First-principles data

rutile vanadium dioxide (P42/mnm, tetragonal); DFT (PBEsol); D(E) averaged from about 0.2 eV below to about 0.2 eV above E_F 0.506 states/eV per atom; spin polarisation near the Fermi level 82.97 %; maximum local spin moment 0.801 μ_B
half-Heusler ErNiSb (F-43m), -1.5% biaxial strain in the (001) plane; DFT (PBEsol); mean atomic volume 20.0 Å^3/atom; vs expt.: unstrained ErNiSb (F-43m): volume 20.55 Å³/atom (diffraction)
rock salt magnesium oxide, external pressure of 9 GPa; PBE+D3; mean atomic volume 8.9 Å^3/atom; vs expt.: MgO (Fm-3m) at ambient pressure: volume 9.28 Å³/atom (77 K, diffraction)
LuSi2 (P6/mmm), +1% biaxial strain in the (0001) plane; DFT (PBE); mean atomic volume 18.5 Å^3/atom; vs expt.: unstrained LuSi2 (P6/mmm): volume 16.31 Å³/atom (diffraction)
NaSbSeTe, 2D sheet, +2.4% uniaxial strain along the shortest lattice vector; rev-vdW-DF2; energy relative to the unstrained structure 2.610 meV per atom; uniaxial membrane stress (negative in compression) 1.603 N/m
CuCoW (P3112, trigonal); EAM (force field) (remark: without LO-TO splitting); highest phonon wavenumber at q = 0 (without LO–TO splitting) 273 cm^-1
CdPb2Se3 (P-3m1, trigonal); PW91; E_form -0.54 eV per atom
disilicon dinitride oxide (Cmc21, orthorhombic), +2% [010] uniaxial strain; SevenNet-0 (machine-learned potential); mean atomic volume 12.3 Å^3/atom; vs expt.: unstrained Si2N2O (Cmc21): volume 11.82 Å³/atom (diffraction)
Ga4NPAs2 (I-4, tetragonal), ε_biax = +1% in the (001) plane; DFT (PBEsol); a-axis length 5.384 Å; c-axis lattice parameter 10.36 Å; ρ_calc 5.239 g/cm³; average distance from each atom to its closest neighbor 2.159 Å; minimum first-shell distance around P 2.348 Å; maximum first-shell P–neighbour separation r_max 2.348 Å
ZnMg7O8 (P2/m, monoclinic), +3.6% [100]/[010] shear strain; DFT (PBEsol); CBM effective mass 0.34 m0
IrCu3 (Fm-3m); DFT (PBE); E_form 0.19 eV per atom
SnZrHf2O8 (Pmm2, orthorhombic); RPBE (remark: doubtful); direction-averaged hole mass m_h (harmonic mean) 1.417 m0
α-sodium hydroxide, -1% [100] uniaxial strain; DFT (PBE); theoretical minimum direct band gap 2.856 eV
LiInSe2 (R-3m); DFT (PBEsol); CBM effective mass 0.36 m0
rhombohedral AlBiO3, -1.2% [0001] uniaxial strain; DFT (PBEsol); theoretical minimum direct band gap 2.917 eV
Hf2TiNbSi4 (Pmmm); DFT (PBEsol); mean atomic volume 15.9 Å^3/atom
PtPb2 (I4/mmm); PBE+D3(BJ); elastic Debye temperature θ_D 105.5 K
K2NiF4-type MnSr2O4; DFT (PBEsol) (remark: not the ground state); maximum local spin moment 2.593 μ_B; vs expt.: ordered moment 2.42 μB (K2NiF4 type, for Mn, along c, neutron diffraction)
ZrSi5N8 (R-3m); GFN1-xTB (tight binding) (remark: doubtful); CBM effective mass 2.59 m0
Ru4AlTaTi2 (P4/mmm, tetragonal); PW91; theoretical E_g 0.00 eV
TiSi2C3 (P3m1, trigonal); DFT-LDA; mean atomic volume 11.0 Å^3/atom
CrAsSe4, sheet, +3% biaxial strain in its plane; DFT (PBEsol); D(E) averaged from about 0.2 eV below to about 0.2 eV above E_F 0.539 states/eV per atom; spin polarisation near the Fermi level 20.22 %; maximum local spin moment 2.368 μ_B; energy relative to the unstrained structure 17.31 meV per atom; avg. in-plane σ_2D (tension > 0) 2.411 N/m
wurtzite gallium arsenide (P63mc, hexagonal); WC (remark: without LO-TO splitting); highest phonon wavenumber at q = 0 (without LO–TO splitting) 268 cm^-1; vs expt.: GaAs (P63mc): highest zone-centre phonon 267 cm⁻¹ (nanostructure, Raman scattering at room temperature)
Al4MnO7 (C2/c, monoclinic); DFT (r2SCAN); magnetic moment 0.00 μB per atom
SrCaGaSbO6 (I-4); DFT (PBEsol) (remark: doubtful); direction-averaged hole mass m_h (harmonic mean) 1.455 m0
TaPF (P3m1, trigonal), +1% [1-100] uniaxial strain; PBE+D3(BJ); mean atomic volume 16.6 Å^3/atom
Ni3Fe5 (Im-3m, cubic); DFT-LDA; theoretical E_g 0.00 eV
ZrAl2SrO6 (R32, rhombohedral); LAK (remark: doubtful: it includes the strain energy of another functional's geometry); E_form -3.31 eV per atom
SnTiBa2O6 (P4/mmm, tetragonal), +1.5% [100] uniaxial strain; DFT (PBEsol) (remark: doubtful); direction-averaged hole mass m_h (harmonic mean) 1.092 m0
LuNi2Ga2C (I4/mmm); SevenNet-0 (machine-learned potential); E_form -0.19 eV per atom
scandium oxide (R-3c, rhombohedral); vdW-DF-cx; theoretical minimum direct band gap 4.329 eV; vs expt.: Sc2O3 (Ia-3): band gap 6.0 eV (approximate)
RbGeBr2I (P4/mmm, tetragonal); PBE+D3(BJ); C33 54.04 GPa; C44 8.14 GPa